DFT results

Cs2HgF4 in I4/mmm, No. 139, (001)-oriented surface, 7.1 Å thick film | WC | VBM depth below vacuum: 4.67 eV
Sc4PS4 in I4/m, No. 87, (110)-oriented surface, 5.8 Å thick film | MACE-MPA-0 (machine-learned potential) | surface energy: 0.93 J/m^2
HfTi5Te18 in P1 | r2SCAN+D3(BJ) | calculated Eg: 0.00 eV
RbAg3Se2 in P-3m1 | vdW-DF (remark: doubtful: it relaxed to a cell whose proportions differ from the given one's by over 8%) | volume per atom: 31.7 A^3/atom; vs lab value: RbAg3Se2 (C2/m): volume 24.75 Å³/atom (diffraction)